## RbNdZnTe3 in Cmcm
DFT (PBE) results
remark: 4f moments left out
net magnetization: 0.0 μ_B/atom

## Cs3NiO2(O2)2 in C2
r2SCAN+U results
density: 3.70 g/cm3
energy relative to competing phases: 43 meV per atom

## MgCu2 in Fd-3m
DFT (r2SCAN) results
enthalpy of formation: -0.1 eV/atom
measured: formation enthalpy -33.55 kJ/mol (calorimetry)

## SiP2 in R3
r2SCAN+rVV10 results
enthalpy of formation: 0.0 eV/atom

## tetragonal CuBeP in No. 129
HSEsol results
net magnetization: 0.0 μ_B/atom

## pyrite FeS2 in Pa-3
DFT (r2SCAN) results
net magnetization: 0.0 μ_B/atom

## Fr3MnO4 in P21/m
r2SCAN+U results
volume per atom: 24 Å³ per atom

## monoclinic TlOs(SO4)2 in No. 12
DFT (r2SCAN) results
volume per atom: 14 Å³ per atom

## RbLiOs2O6 in P63/mmc
DFT (r2SCAN) results
density: 7.09 g/cm3
atomisation energy per atom: 5.00 eV/atom

## tetragonal HfGa4 in No. 129
DFT (PBE) results
shear modulus μ: 49 GPa
elastic modulus: 124 GPa

## monoclinic SiHS in No. 14
hybrid DFT (HSE06) results
computed lowest direct bandgap: 3.87 eV

## VMnB4 in P6/mmm
DFT (r2SCAN) results
net magnetization: 0.4 μ_B/atom

## hexagonal NbC (niobium carbide) in No. 194
DFT (r2SCAN) results
volume per atom: 12 Å³ per atom
measured: NbC (Fm-3m): volume 11.16 Å³/atom (diffraction)

## LaCrSbO6 in C2/c
r2SCAN+U results
density: 5.65 g/cm3
energy relative to competing phases: 23 meV per atom

## CrBO3 in R-3c, j: 1.0, double counting: following, kelvin: 600
PBEsol+DMFT at 600 K with J = 1 eV, paramagnetic results
computed paramagnetic-phase band gap from dynamical mean-field theory: 2.7 eV
largest long-lived local moment of the paramagnet along a single axis from dynamical mean-field theory: 3.0 μ_B
largest DMFT instantaneous on-site magnetic moment (z component): 3.16 μ_B

## tetragonal Cs2HgPtF6 in No. 139
r2SCAN+rVV10 results
enthalpy of formation: -2.1 eV/atom

## monoclinic Cu2SiS3
hybrid DFT (HSE06) results
computed lowest direct bandgap: 2.51 eV
measured: band gap 2.56 eV (powder)

## trigonal Eu2Bi2S5 in No. 164
r2SCAN+D3 results
maximum local moment m_max: 6.77 μ_B
saturation magnetisation μ_0M_s: 0.70 T
magnitude of the spin polarisation P at the Fermi energy: 75 %
magnetic energy difference ΔE = E_other − E_FM (lowest-energy other order): 0.0 meV per magnetic atom

## cubic Y3InB in No. 221
DFT (PBE) results
net magnetization: 0.0 μ_B/atom

## rhombohedral EuTiN2 in No. 166
DFT (r2SCAN) results
volume per atom: 12 Å³ per atom

## U3MoSb5 in P63/mcm
r2SCAN+rVV10 results
volume per atom: 25 Å³ per atom

## tetragonal KCaBi in No. 129
hybrid DFT (HSE06) results
computed lowest direct bandgap: 1.53 eV
density: 3.88 g/cm3

## Ni7In2Si8O26 in P1, compare: mixture
RPBE results
V_RPBE: 10.96 Å³ per atom
energy of formation E_f at the RPBE level: -1.706 eV/atom
highest RPBE on-site magnetic moment: 1.60 μ_B

## tetragonal Cu3MnO4 in No. 131
r2SCAN+U results
computed lowest direct bandgap: 0.63 eV